| Formula | Space group | Case | experimental value | Theory | Average volume per atom [Å³ per atom] |
|---|---|---|---|---|---|
| BaLuF5 | I4/mcm | - | - | r²SCAN | 13.8 |
| MnAsTe | P213 | - | - | r²SCAN | 23.1 |
| WO<sub>2</sub>I<sub>2</sub> | C2/c, No. 15 | - | - | PBE | 27.0 |
| Th<sub>2</sub>AsTeCl<sub>3</sub> | Cmcm, No. 63 | - | - | r²SCAN+rVV10 | 25.7 |
| KFeAs2 | Cm | - | - | r²SCAN | 24.2 |
| Ir<sub>3</sub>Lu | Pm-3m, No. 221 | - | - | r²SCAN | 15.9 |
| plumboselite (Pb<sub>3</sub>O<sub>5</sub>Se) | - | - | volume 17.99 Å³/atom (296 K, diffraction) | r²SCAN+rVV10 | 17.8 |
| TiSrLi<sub>2</sub>O<sub>4</sub> | P3<sub>1</sub>21, No. 152 | - | - | HSE06 | 12.3 |
| Al<sub>2</sub>SrS<sub>4</sub> | Fdd2, No. 43 | - | - | r²SCAN | 23.6 |
| YKCs<sub>2</sub>Cl<sub>6</sub> | Fm-3m, No. 225 | - | - | HSE06 | 35.8 |
| Na<sub>4</sub>N<sub>2</sub>H<sub>4</sub> | Cm, No. 8 | - | - | r²SCAN | 13.3 |
| Cs<sub>2</sub>Se | P4<sub>2</sub>/mnm, No. 136 | - | - | r²SCAN+rVV10 | 58.9 |
| Cu<sub>3</sub>Ir<sub>2</sub>Os<sub>3</sub> | P-6m2, No. 187 | - | - | r²SCAN | 13.4 |
| BiPb<sub>3</sub>TlO<sub>5</sub> | P4/nmm, No. 129 | - | - | r²SCAN+rVV10 | 19.8 |
| Si2H6ClF | Cm | - | - | r²SCAN+D4 | 14.8 |
| GaCd<sub>3</sub>Sb<sub>3</sub> | Pca2<sub>1</sub>, No. 29 | - | - | r²SCAN+rVV10 | 28.1 |
| CrPdKF<sub>6</sub> | F-43m, No. 216 | - | - | r²SCAN+U | 14.9 |
| Bi<sub>2</sub>ZnRb<sub>4</sub> | C222<sub>1</sub>, No. 20 | - | - | r²SCAN+rVV10 | 44.2 |
| Lu7Sc5O18 | Pm | - | - | HSE06 | 12.2 |
| Co<sub>4</sub>ScSi<sub>2</sub> | P4<sub>2</sub>/mnm, No. 136 | no spin | - | r²SCAN | 12.2 |
| Cd4Ga3Al5S16 | I-4 | - | - | r²SCANh | 22.7 |
| rutile MnF<sub>2</sub> | - | - | volume 13.10 Å³/atom (diffraction) | HSE06+D3 | 13.0 |
| MnLi<sub>2</sub>F<sub>4</sub> | R3m, No. 160 | - | - | PBE | 11.3 |
| VLaC<sub>2</sub> | P6<sub>3</sub>/mmc, No. 194 | no spin | - | r²SCAN | 13.6 |